compound, symmetry, system, observed, functional, result
Al4In3P7, No. 160, uniaxial strain ε = +3.6% along [1-100], -, DFT (r2SCAN), wavenumber of the lowest-lying optical phonon at the Brillouin zone centre (negative if imaginary) 38.49 cm⁻¹
PtB, No. 141, lattice parameters set to NiB values, -, DFT (r2SCAN), theoretical energy gap 0.00 eV
Al3In4PAs6, No. 160, -, -, GW (G0W0@r2SCAN), theoretical min. direct gap 1.272 eV
HfTiMoCu, F-43m, -, -, r2SCAN+rVV10, average DOS within approximately ±0.2 eV of the Fermi level 0.721 states/eV per atom; mean Fermi velocity ⟨v_F⟩ 3.908 10⁵ m/s
ZnCuYMg, No. 216, -, -, PET-MAD-S 1.6 (machine-learned potential), bulk modulus 63 GPa
RhV2C, No. 166, -, -, PBEsol+DMFT, theoretical energy gap 0.00 eV
AlKCs2Cl6, No. 225, -, -, TPSS, theoretical min. direct gap 4.951 eV
chalcopyrite GaCuS2, -, uniaxial strain ε = -1% along [110], "unstrained GaCuS2 (chalcopyrite, I-42d): band gap 2.43 eV", DFT (PBEsol), theoretical min. direct gap 0.828 eV